{"formula": "tetragonal ordered Hg0.75Cd0.25S", "sg": "I-42m, #121", "case": "(110) surface plane, HgCdS2 termination above Hg2S2, from the bulk band edges", "xc": "r²SCAN+rVV10", "ionization potential [eV]": 5.86}
{"formula": "galena (PbS)", "sg": "Fm-3m", "case": "La on Pb's site", "xc": "r²SCAN+rVV10 with HSE06 band edges", "remark": "further charges may be stable", "ε(0/+1) − Ev [eV]": 0.80, "Ec − ε(0/+1) [eV]": 0.00}
{"formula": "orthorhombic ordered In0.2Al0.8Sb", "sg": "Imm2, #44", "case": "aluminum on the indium site (AlIn), in the growth environment that most promotes this defect", "xc": "r²SCAN+rVV10 with HSE06 band edges", "E_form at the VBM (q = 0) [eV]": 0.00}
{"formula": "rock-salt BrNa", "case": "V_Na migration, singly negative", "xc": "HSE06", "migration energy for a nearest-neighbour jump of 4.21 Å [eV]": 0.57}
{"formula": "orthorhombic GaLiO4Si", "sg": "Pna21, #33", "case": "(110) surface plane, Li termination above O and LiO", "xc": "r²SCAN", "E_surf [J m⁻²]": 1.01}
{"formula": "hexagonal Al3Hf2Ta2", "sg": "P6/mmm, #191", "case": "(10-11) surface plane, half a plane of Al termination above Ta", "xc": "r²SCAN", "outward relaxation of surface Al atoms relative to the slab center [Å]": -0.06}
{"formula": "Bi2O7Pt2 pyrochlore", "case": "(111) surface plane, 3 O termination above O, from the bulk band edges", "xc": "HSE06", "ionization potential [eV]": 6.74}
{"formula": "33R-CSi", "case": "(01-12) surface plane, C termination above Si, C, Si (out of CSi) and C, from the bulk band edges", "xc": "HSE06", "CBM depth below vacuum [eV]": 3.70, "experimental value": "CSi (6H, P63mc): electron affinity = 3.7 eV (300 K)"}
{"formula": "tetragonal O7S3Si2Y4", "sg": "I41/amd, #141", "case": "hydrogen interstitial (H_i)", "xc": "r²SCAN with HSE06 band edges", "ε(-1/+1) − Ev [eV]": 2.23, "Ec − ε(-1/+1) [eV]": 1.30}
{"formula": "tetragonal AsBiIn2", "sg": "I-42d, #122", "case": "(101) surface plane, Bi termination above In", "xc": "r²SCAN+rVV10", "E_vac − EF [eV]": 4.36}
{"formula": "monoclinic HfO2", "sg": "P21/c, #14", "case": "tin–strontium complex (SnHf–SrHf)", "xc": "PBE0", "metastable ε(-2/-1) − Ev [eV]": 1.70}
{"formula": "CuAu-ordered InAlAs2", "sg": "P-4m2", "case": "Al on In's site, in the growth that favours it most", "xc": "r²SCAN+rVV10 with HSE06 band edges", "E_form at the VBM (q = 0) [eV]": 0.00}
{"formula": "orthorhombic O3SnSr", "sg": "Cmcm, #63", "case": "nickel on the tin site (NiSn)", "xc": "r²SCAN with HSE06 band edges", "remark": "further charges may be stable", "number of unpaired electrons in the +1 charge state": 1, "number of unpaired electrons in the 0 charge state": 0.00, "number of unpaired electrons in the -1 charge state": 1, "number of unpaired electrons in the -2 charge state": 2}
{"formula": "monoclinic Mg6S5Se", "sg": "C2/m, #12", "case": "sulfur on the selenium site (SSe), in the growth environment that most promotes this defect", "xc": "r²SCAN with HSE06 band edges", "ΔHf (EF = E_VBM + Eg/2) [eV]": -0.02}
{"formula": "triclinic ordered GeSe0.25S0.75", "sg": "P-1, #2", "case": "neutral sulfur vacancy (VS), Wyckoff 2i, x = 0.19, y = 0.21, z = 0.66, sulfur-rich growth", "xc": "r²SCAN+rVV10", "defect formation energy without geometry optimisation [eV]": 2.86, "ΔM_tot [Bohr magnetons]": 0.0}
{"formula": "CdZnSi2As4", "sg": "I-4", "case": "(001) surface, ending in half a plane of CdSi over 2 As, from the bulk band edges", "xc": "r²SCAN", "ionization potential [eV]": 4.66}
{"formula": "rock-salt PbTe", "sg": "Fm-3m", "case": "(210) surface, ending in PbTe over PbTe", "xc": "r²SCAN+rVV10", "isotropic surface stress f (tensile positive) [N/m]": 0.2}
{"formula": "α-AgGaO2", "sg": "R-3m", "case": "interstitial Ag", "xc": "HSE06", "ε(0/+1) − Ev [eV]": 1.98, "Ec − ε(0/+1) [eV]": 0.04}
{"formula": "orthorhombic ordered Sr0.5Ca1.5Ge", "sg": "Pmc21, #26", "case": "holmium on the calcium site (HoCa), Wyckoff position 2a at (0, 0.33, 0.37), chemical potentials most favourable to the defect", "xc": "r²SCAN with HSE06 band edges", "ΔHf (EF = E_VBM + Eg/2) [eV]": -0.07}
{"formula": "cubic O3Y2", "case": "nitrogen–vacancy complex (NO–VY)", "xc": "HSE06", "remark": "N_O–v_Y(-4) may not be converged", "Eb (positive if bound) for Fermi energy at the conduction band edge [eV]": -1.55}
{"formula": "orthorhombic ordered Mg0.75Zn0.25O", "sg": "Pmmm, #47", "case": "oxygen vacancy (VO), 2s site at (0.5, 0, 0.24)", "xc": "r²SCAN with HSE06 band edges", "remark": "further charges may be stable", "emission FWHM at 300 K for electron capture in charge state +2 [eV]": 0.66}
{"formula": "trigonal Se2Sn", "sg": "P-3m1, #164", "xc": "r²SCAN+rVV10", "electron affinity of the monolayer [eV]": 5.23, "layer thickness between outermost atomic planes [Å]": 3.15, "relaxation strain of the exfoliated layer [%]": -0.3, "interlayer d-spacing of the bulk [Å]": 6.23, "closest interlayer contact distance [Å]": 3.79}
{"formula": "orthorhombic MgP2Si", "sg": "Pna21, #33", "case": "oxygen on the phosphorus site (OP), Wyckoff site 4a, x = 0.05, y = 0.61, z = 0.36", "xc": "HSE06", "ε(0/+1) − Ev [eV]": 1.17, "Ec − ε(0/+1) [eV]": 1.38, "ε(-1/0) − Ev [eV]": 1.39, "Ec − ε(-1/0) [eV]": 1.16}
{"formula": "NbSe3", "sg": "P21/m", "case": "(001) surface, ending in Se over Nb, half a plane of Se and Se", "xc": "r²SCAN+rVV10", "E_vac − EF [eV]": 4.97}
{"formula": "trigonal AlHSiSr", "sg": "P3m1, #156", "case": "(11-20) surface plane, AlHSiSr termination above AlHSiSr", "xc": "r²SCAN", "outward relaxation of surface Sr atoms relative to the slab center [Å]": 0.11, "outward relaxation of surface Al atoms relative to the slab center [Å]": -0.05, "outward relaxation of surface Si atoms relative to the slab center [Å]": 0.12, "outward relaxation of surface H atoms relative to the slab center [Å]": 1.14}
{"formula": "orthorhombic NiScSn", "sg": "Pnma, #62", "xc": "r²SCAN", "cell volume per atom [Å³ per atom]": 18.0, "experimental value": "volume = 18.03 Å³/atom (diffraction)"}
{"formula": "alpha-N4Si3", "case": "nitrogen on the silicon site (NSi), on the 6c site with fractional coordinates (0.08, 0.51, 0)", "xc": "HSE06", "remark": "further charges may be stable", "ε(0/+1) − Ev [eV]": 1.22, "Ec − ε(0/+1) [eV]": 4.92, "ε(-1/0) − Ev [eV]": 2.90, "Ec − ε(-1/0) [eV]": 3.23, "ε(-2/-1) − Ev [eV]": 3.79, "Ec − ε(-2/-1) [eV]": 2.35}
{"formula": "triclinic BaCu2S3SeSn", "sg": "P1, #1", "case": "(010) surface plane, half a plane of Ba termination above S, from the bulk band edges", "xc": "r²SCAN+rVV10", "ionization potential [eV]": 3.55}
{"formula": "triclinic Cl8Ge2InTl", "sg": "P-1, #2", "xc": "HSE06", "computed Eg (monolayer) [eV]": 4.26}
{"formula": "monoclinic O5V2", "sg": "Cc, #9", "case": "fluorine on the oxygen site (F_O), Wyckoff site 4a, x = 0.39, y = 0.24, z = 0.61", "xc": "r²SCAN with HSE06 band edges", "remark": "further charges may be stable", "emission FWHM at 300 K for hole capture in charge state 0 [eV]": 0.63}
{"formula": "monoclinic F13Hf2Na5", "sg": "C2/m, #12", "case": "oxygen on the fluorine site (OF), 2d site at (0, 0.5, 0.5)", "xc": "r²SCAN with HSE06 band edges", "number of unpaired electrons in the +1 charge state": 2, "number of unpaired electrons in the 0 charge state": 1, "number of unpaired electrons in the -1 charge state": 0.00}
{"formula": "orthorhombic BiCuPdS3", "sg": "P212121, #19", "case": "(001) surface plane, Cu termination above 2 S", "xc": "r²SCAN", "E_surf [J m⁻²]": 0.32}